First-principles data

cubic ScN(001) slab, 13.6 Å thick film by PBE (remark: doubtful: the gap is so narrow that the bands may be crossed or inverted) => computed direct band gap 0.015 eV; vs experimental value: bulk ScN (rock-salt, Fm-3m): smallest direct gap = 2.1 eV
SnO (Pmn2₁), freestanding sheet, 1 layer thick by r2SCAN+rVV10 => computed direct band gap 3.213 eV; vs experimental value: bulk SnO (P4/nmm): smallest direct gap = 2.5 eV
ZrMoTeO₈ (P3m1), freestanding sheet, 1 layer thick by HSE06@PBE => computed direct band gap 5.263 eV
CaCl₂(111) slab (Fm-3m), 11.5 Å thick film by HSE06@PBE => computed direct band gap 6.772 eV; vs experimental value: bulk CaCl2 (Pnnm): band gap = 10.5 eV (single crystal, XPS and quantum yield)
ZrO₂, (100) slab, ~9 Å thick, outermost Zr replaced by Hf by HSE06@PBE => computed direct band gap 5.072 eV
AgCl, (001) film, about 11 Å thick, with Na for the outermost Ag by HSE06 => computed direct band gap 4.768 eV
CdHgSSe(11-20) slab (R3m), 8.4 Å thick film by HSEsol => computed direct band gap 1.892 eV
ZrTiO4, (100) film, about 8 Å thick, with Se for the outermost O by HSE06 => computed direct band gap 3.830 eV
α-SnSe (Pnma) by WC => computed direct band gap 0.614 eV; vs experimental value: smallest direct gap = 1.07 eV (orthorhombic (GeS-type, Pnma), single crystal, 20 K, photoreflectance)
MoSeTe (P6₃mc) by LDA+SOC => computed direct band gap 1.207 eV
α-LiAlO₂(11-20) slab (R-3m), 5.7 Å thick film by HSE06@PBE => computed direct band gap 5.181 eV
ZrSn₂S₆ (C2/m), freestanding sheet, 1 layer thick by LDA => computed direct band gap 1.262 eV
rh-In₂O₃ by PBE0@PBE => computed direct band gap 3.366 eV; vs experimental value: In2O3 (cubic, Ia-3): band gap = 2.8 eV (direct)
AlGaAs₂(010) slab (Cm), 17.9 Å thick film by HSE06@PBE => computed direct band gap 2.090 eV
rock-salt PbS (Fm-3m), (001) surface, 14.6 Å film by HSE06@PBE => computed direct band gap 1.020 eV; vs experimental value: bulk PbS (rocksalt, Fm-3m): smallest direct gap = 0.41 eV (300 K)
α-PbF2 (Pnma), (001) surface, 11.5 Å film by HSE06 => computed direct band gap 5.842 eV; vs experimental value: bulk PbF2 (Fm-3m): band gap = 5.84 eV (298 K, reflectance)